Calculated properties

According to DFT (PBEsol), ScInAlN3 [I4mm] (biaxially strained by +1% in the (001) plane) has a mean atomic volume of 11.0 Å³/atom.

According to r2SCAN meta-GGA, calcium dichloride [Fm-3m] has a mean atomic volume of 25.0 Å³/atom. Measurements on CaCl2 (Pnnm) find a volume of 28.09 Å³/atom (diffraction).

According to DFT (PBE), NbFe6Ge6 [P6/mmm] (AFM stacking of FM (0001) layers) has a mean atomic volume of 13.6 Å³/atom. In the lab, NbFe6Ge6 (P6/mmm) shows a volume of 13.40 Å³/atom (diffraction).

According to DFT (PBEsol), 2H-SiGe has a mean atomic volume of 21.2 Å³/atom.

At the MACE-MPA-0+D3(BJ) (machine-learned potential) level, Ba2SrTi3O9 [Pm] shows a mean atomic volume of 12.7 Å³/atom.

According to DFT (PBEsol), BaSrHfTiO6 [P42/mmc] has a mean atomic volume of 13.1 Å³/atom.

At the DFT-LDA level, ZrMoTe4 [P-6m2] shows a mean atomic volume of 26.7 Å³/atom.

At the SevenNet-l3i5 (machine-learned potential) level, MgZn2O3 [P3m1] shows a mean atomic volume of 12.4 Å³/atom.

At the PET-MAD-S 1.6 (machine-learned potential) level, HfTaMoC3 [C2/c] shows a mean atomic volume of 11.2 Å³/atom.

At the DFT-LDA level, Mo4IrPt2Ag [Pmm2] shows a mean atomic volume of 14.7 Å³/atom.

At the DFT (PBEsol) level, A15 Ta3Sn shows a mean atomic volume of 18.2 Å³/atom. In the lab, Ta3Sn (Pm-3n) shows a volume of 18.36 Å³/atom (diffraction).

At the DFT (PBE) level, Pb2ZrHfO6 [Pmm2] (uniaxially strained by +0.8% along [001]) shows a mean atomic volume of 14.8 Å³/atom.